Computed values

With r²SCAN, we obtain for I1 La3 O6 Th1 [C2/m, No. 12] a bulk modulus of 61 GPa. With r2SCAN+rVV10, we obtain for Fr2SrF4 [Pbam] a shear modulus of 11 GPa and a Young's modulus of 30 GPa. With r²SCAN, we obtain for RuRh2 [R-3m] a volume of 14 Å³ per atom. Calculations on Ag2 In2 Se3 Te1 [C2, No. 5] with r2SCANh yield a volume of 29 Å³ per atom. With r²SCAN, we obtain for Ca1 Ge1 Ni1 [P2_1/c, No. 14] a net moment of 0.0 μB per atom. With r2SCAN+rVV10, we obtain for pseudowollastonite-type SrGeO3 a mean electron mass of 0.45 electron masses. With r2SCAN+rVV10, we obtain for Cs1 Hg2 [Imma, No. 74] a density of 8.23 g/cm³, an energy above competing phases of -20 meV/atom, a cohesive energy of 1.04 eV/atom and a states at Fermi level of 0.62 per eV per atom. Calculations on the (100) surface of TlIn7P8S32 [P2] with HSE06, as a correction to r2SCAN+rVV10 yield an ionisation energy by HSE06 at the most stable face of 7.22 eV and an electron affinity by HSE06 of 4.31 eV. With r2SCAN+rVV10, we obtain for Se1 Te3 W2 [Pmn2_1, No. 31] (remark: another defect is cheaper) an energy of the cheapest swap of two unlike atoms of 5.79 eV. Calculations on Bi2O3 [Pa-3] with r²SCAN yield a bulk modulus of 38 GPa. As measured, Bi2O3 (alpha, monoclinic, P21/c) has a bulk modulus of 85.4 GPa (powder, 300 K, high-pressure synchrotron XRD). With GGA-PBEsol, we obtain for the (0001) facet of Pd2 Rh4 Ru1 [R-3m, No. 166] a work function of 5.2 eV. Calculations on InZr2N2 [P4/nmm] with r²SCAN yield a density of 6.80 g/cm³, a cohesive energy of 6.12 eV/atom and a states at Fermi level of 0.265 per eV per atom. Calculations on the (001) facet of La2 Sb2 Se1 Sn1 Te2 [P4/nmm, No. 129] with r2SCAN+rVV10 yield a work function of 4.6 eV. Calculations on Mg3ZnSb2N6 [P21] with r2SCAN+rVV10 yield a net moment of 0.0 μB per atom. With r²SCAN, we obtain for the (11-20) facet of NiAs-type PtBi (remark: on (11−20), nearest to Pt) a barrier to splitting adsorbed H2S in r2SCAN of 0.22 eV, a transition-state energy for splitting H2S in r2SCAN of -0.03 eV and an energy of H2S's fragments side by side in r2SCAN of -0.91 eV. With r²SCAN, we obtain for the (101) surface of LiBaCaNbO5 [P4/nmm] a surface energy of 0.6 J/m². With r²SCAN, we obtain for Ba1 N4 Sc1 Th1 Zr1 [P2/m, No. 10] a net moment of 0.0 μB per atom. With r²SCAN, we obtain for Gd8 Ir1 O32 Ta7 [C2, No. 5] a volume of 13 Å³ per atom. Calculations on the (10-11) facet of Ge2 Mg1 Te2 [P-3m1, No. 164] with r2SCAN+rVV10 yield a surface energy of 0.5 J/m². Calculations on Cd1 I5 Zn2 [C2/m, No. 12] with r2SCAN+rVV10 yield a volume of 36 Å³ per atom. With r2SCAN+U, we obtain for Sr2TbMoO6 [C2/m] a bulk modulus of 147 GPa. With r²SCAN, we obtain for Ni17 Pr2 [P6_3/mmc, No. 194] (remark: 4f moments left out) a net moment of 0.5 μB per atom. Calculations on Co2 Ge1 Sc1 [Fm-3m, No. 225] with r²SCAN yield a largest atomic moment of 1.16 μB, a magnetisation of 0.00 T, a size of the spin polarisation at Fermi level of 0.00 % and a lead of parallel spins over the best other order of -34 meV per magnetic atom. Calculations on ScIn5GaAl5O18 [Cm] with r²SCAN yield a net moment of 0.0 μB per atom. With r2SCAN+rVV10, we obtain for Co1 Rb3 Se3 [Cmce, No. 64] an energy of formation of -1.0 eV per atom. Calculations on Cu1 K1 Nd1 O6 W1 [P2_1/m, No. 11] with HSE yield an energy of formation of -2.2 eV per atom. Calculations on Ir1 Mn1 Pd1 [P4/nmm, No. 129] with r²SCAN yield a largest atomic moment of 3.85 μB, a magnetisation of 0.00 T, a size of the spin polarisation at Fermi level of 0.00 % and a lead of parallel spins over the best other order of -178 meV per magnetic atom. Calculations on Ir15 La16 O48 Tl1 [P-1, No. 2] with r2SCANh yield a volume of 13 Å³ per atom. With HSE, we obtain for As3 In4 Sb1 [P2_1/m, No. 11] a calculated least direct gap of 0.64 eV and a calculated band gap with spin-orbit coupling of 0.54 eV. With HSE, we obtain for Au1 Ga1 O5 Y2 [P31m, No. 157] a calculated band gap of 3.4 eV. With r²SCAN, we obtain for Au6 Ni11 Si1 [P-3, No. 147] a density of 13.09 g/cm³, an energy above competing phases of 98 meV/atom, a cohesive energy of 4.24 eV/atom and a states at Fermi level of 0.71 per eV per atom. Calculations on CuVMoS4 [P21/c] with r²SCAN yield a density of 4.84 g/cm³, an energy above competing phases of 63 meV/atom and a cohesive energy of 4.60 eV/atom.